We ran r2SCAN meta-GGA on Cd2SnS2Te (P3m1, No. 156) (at the lattice parameters of Pb2SnS2Te) (remark: doubtful: a control may not isolate what it is meant to, or may not be quite as described) and found that its computed smallest valence-to-conduction band gap at the same k-point is 0.271 eV.

When Hf2Ti2In (Pmmm) (+2% biaxial strain in the (001) plane, other dimensions held) is calculated with DFT (PBEsol) (remark: doubtful), the E(ε) − E(0) is 10.45 meV/atom.

When Hf3Zr3Ru4Ir2 (P4/mmm, No. 123) is calculated with r2SCAN-L, the density of states within about 0.4 eV of the Fermi energy is 0.578 states/eV per atom.

We ran DFT (PBEsol) on AgScS2O8 (C2/m, No. 12) and found that its median energy of optical transitions is 9.830 eV.

We ran LDA+U on CrFCl2 (Immm, No. 71) (biaxially strained by +2% in the (001) plane) and found that its max. atomic spin moment ms is 2.557 Bohr magnetons.

We ran HSE06 hybrid DFT on NaCaSbCl6 (P312, No. 149) and found that its computed bandgap energy is 4.2 eV.

We ran DD-r2SCANH on LiCuPb2Cl6 (R3, No. 146) and found that its computed bandgap energy is 4.6 eV.

We ran DFT (PBEsol) on La2Rh4FeSb3 (P-4m2) and found that its bulk modulus B is 134 GPa.

When Fe7Pt (P4/mmm, No. 123) is calculated with r2SCAN meta-GGA, the density of states within about 0.2 eV of the Fermi energy is 0.382 states/eV per atom, the spin polarisation of the electronic states near the Fermi level is -34.85 % and the max. atomic spin moment ms is 2.896 Bohr magnetons.

When CTe2 (Pnma, No. 62) is calculated with HSE06+D3(BJ), the computed bandgap energy is 1.2 eV.

We ran DFT-LDA on Ta2Co3NiSi4 (P-4m2, No. 115) and found that its max. atomic spin moment ms is 0.000 Bohr magnetons and its spin polarisation of the electronic states near the Fermi level is 1.02 %.

We ran MACE-MPA-0 (machine-learned potential) on 2H delafossite CuCrO2 (biaxially strained by +0.75% in the (0001) plane) and found that its atomic volume is 12 Å^3/atom. In the lab, unstrained CuCrO2 (P63/mmc) shows a volume of 10.92 Å³/atom (diffraction).

We ran r2SCAN meta-GGA on ordered CuGa0.2Al0.8 (P4/mmm, No. 123) and found that its heat of formation is -0.1 eV atom⁻¹.

When CoWP2 (P6_3/mmc, No. 194) is calculated with RPA@r2SCAN, the heat of formation is -0.5 eV atom⁻¹.

When C4HAs5 (P2_1/c, No. 14) is calculated with HSE06+D3(BJ), the computed smallest valence-to-conduction band gap at the same k-point is 1.332 eV and the hole effective mass (harmonic mean over directions) is 1.069 m_0.

When Ga6AlNSb6 (Imm2, No. 44) is calculated with HISS, the density of states within about 0.4 eV of the Fermi energy is 0.031 states/eV per atom.

When CoPd2Cu4 (R3m) is calculated with EAM (force field), the atomic volume is 13 Å^3/atom.

When PtCu4Ni2 (P-1) is calculated with HSE06 hybrid DFT, the computed bandgap energy is 0.0 eV.

We ran DFT (PBEsol) on CeRuCo (Imma) and found that its atomic volume is 16 Å^3/atom.

We ran DFT-LDA on AgH2OCl (Pmma, No. 51) and found that its bulk modulus B is 49 GPa.

We ran GW (G₀W₀@HSE06) on Rb2CuAuCl2Br4 (I4/mmm) (at 1 GPa) and found that its computed bandgap energy is 1.1 eV.

We ran AM05 on Lu6In2O (Fm-3m, No. 225) (biaxially strained by +2% in the (001) plane) and found that its density of states within about 0.2 eV of the Fermi energy is 0.896 states/eV per atom.

When C10H8I2N2Pt (C2/c) (at 6 GPa) is calculated with rVV10 (remark: without LO-TO splitting), the top zone-centre optical mode is 3146 cm-1.

We ran DFT (PBEsol) on Ga5AlN3Sb3 (Cm, No. 8) and found that its heat of formation is -0.2 eV atom⁻¹.